Simulation summary

## CaMgAu2 in P4/mmm
AM05 results
volume: 20 Å³/atom

## PdAgZnIn in F-43m
HSE12 results
elastic constant C44: 52.79 GPa
Poisson's ratio (Hill average): 0.389

## CdPSe3 in R-3
MACE-MPA-0+D3(BJ) (machine-learned potential) results
formation energy: -0.3 eV/atom

## Li2BaSiO4 in I-42m
DD-r²SCANH results
calculated band gap: 8.2 eV

## Mo2MnVPt4 in Cmmm
PBEsol results
volume: 14 Å³/atom

## RhIn2 in P4/mmm
AM05 results
density of states within about 0.2 eV of the Fermi level: 0.483 states/eV per atom
mean Fermi velocity: 7.193 10⁵ m/s

## HfNb3Sn2 in Amm2
r2SCAN results
density: 9.754 g/cm³
mean distance to the nearest neighbour: 2.925 Å
lattice constant a: 5.069 Å
lattice constant b: 5.070 Å
lattice constant c: 9.203 Å
mean distance from Nb to its 14 nearest neighbours: 3.151 Å

## h-BN in P63/mmc, +0.75% uniaxial strain along [1-100]
GW (G₀W₀@r²SCAN) results
calculated smallest direct gap: 6.540 eV
experiment: BN (hexagonal layered, P63/mmc): smallest direct gap = 6.36 eV (film, 300 K, photocurrent excitation spectroscopy)

## LaNi2P2 in I4/mmm, at 2.5 GPa
r2SCAN results
density of states within about 0.2 eV of the Fermi level: 0.361 states/eV per atom
Drude plasma energy (mean over directions): 4.098 eV
Drude plasma energy (in the basal plane): 3.915 eV
Drude plasma energy (along c): 4.442 eV
resistivity times mean free path, ρλ (mean over directions): 15.20 10⁻¹⁶ Ω m²
resistivity times mean free path, ρλ (in the basal plane): 16.87 10⁻¹⁶ Ω m²

## Ba2AgSb in R3m
WC results
hole mass (harmonic mean over directions): 0.753 m_e

## NaCl-type ScSe
HSE12s results
remark: without LO-TO splitting
highest zone-center phonon: 250 cm-1

## BaZn3O4 in Cmmm
MACE-MPA-0 (machine-learned potential) results
lowest optical phonon at the zone centre (negative if imaginary): -30.00 cm⁻¹

## Ta2Nb2As5P3 in P1
r2SCAN results
mean distance from P to its 6 nearest neighbours: 2.679 Å

## ZrTiS4 in P-3m1, -2.25% biaxial strain in the (0001) plane, other dimensions held
PBEsol0 results
calculated smallest direct gap: 1.883 eV

## CdBe3S2Te2 in Pm
r2SCAN results
electron effective mass: 0.25 m_e

## PtPbBiO6 in P312, -1.2% biaxial strain in the (0001) plane
HSE06 results
volume: 14 Å³/atom

## Ga4PAs2Sb in P-42m
PET-OMAD-S (machine-learned potential) results
bulk modulus: 62 GPa

## D022 TaAl3 in I4/mmm, -0.5% biaxial strain in the (100) plane
HSE06 results
density of states within about 0.2 eV of the Fermi level: 0.106 states/eV per atom
energy relative to the unstrained cell: 0.743 meV/atom
mean in-plane stress, positive in tension: -1.549 GPa

## CoPd3 in P4/mmm, -1% biaxial strain in the (001) plane
HSE06 results
calculated band gap: 0.0 eV

## LaCuPb in P63mc
LDA results
density of states within about 0.2 eV of the Fermi level: 0.195 states/eV per atom

## In2Ga2Al3Sb7 in R3m
PBEsol results
lowest optical phonon at the zone centre (negative if imaginary): 23.79 cm⁻¹
mean lattice thermal conductivity at 300 K: 10.44 W/(m K)
lattice thermal conductivity across the c axis at 300 K: 12.14 W/(m K)
lattice thermal conductivity along the c axis at 300 K: 7.031 W/(m K)
mean lattice thermal conductivity at 300 K with a single isotope of each element: 10.56 W/(m K)

## In4Ga2P3As3 in P3m1
MGGAC results
hole mass (harmonic mean over directions): 0.217 m_e

## antiperovskite Cr3PtN
LDA results
remark: not the ground state; doubtful
density of states within about 0.4 eV of the Fermi level: 1.240 states/eV per atom

## ordered InP0.5Sb0.5 in Cm
SevenNet-l3i5 (machine-learned potential) results
bulk modulus: 45 GPa

## W2MoGeC4 in P3m1, +0.5% biaxial strain in the (11-20) plane
HSE06 results
calculated band gap: 0.0 eV

## Tl2TeS4 in I4/m
r2SCAN results
static dielectric constant: 27

## AuSn in P2/m
HSE06 results
remark: doubtful: it includes the strain energy of another functional's geometry
formation energy: 0.1 eV/atom
experiment: AuSn (P63/mmc): formation enthalpy = -30.8 kJ/mol (solution calorimetry)

## SrSn5Te6 in C2/m
PET-OMat-S (machine-learned potential) results
remark: without LO-TO splitting
highest zone-center phonon: 121 cm-1

## TaW6 in R-3m
HSE06 results
formation energy: -0.1 eV/atom

## InBiS2 in R3m
B1WC results
calculated smallest direct gap: 1.400 eV

## Zn4SiGeO8 in F-43m
r²SCAN+rVV10 results
volume: 10 Å³/atom

## Cd4Zn2STe5 in P3m1
PET-OMat-S+D3(BJ) (machine-learned potential) results
formation energy: -0.4 eV/atom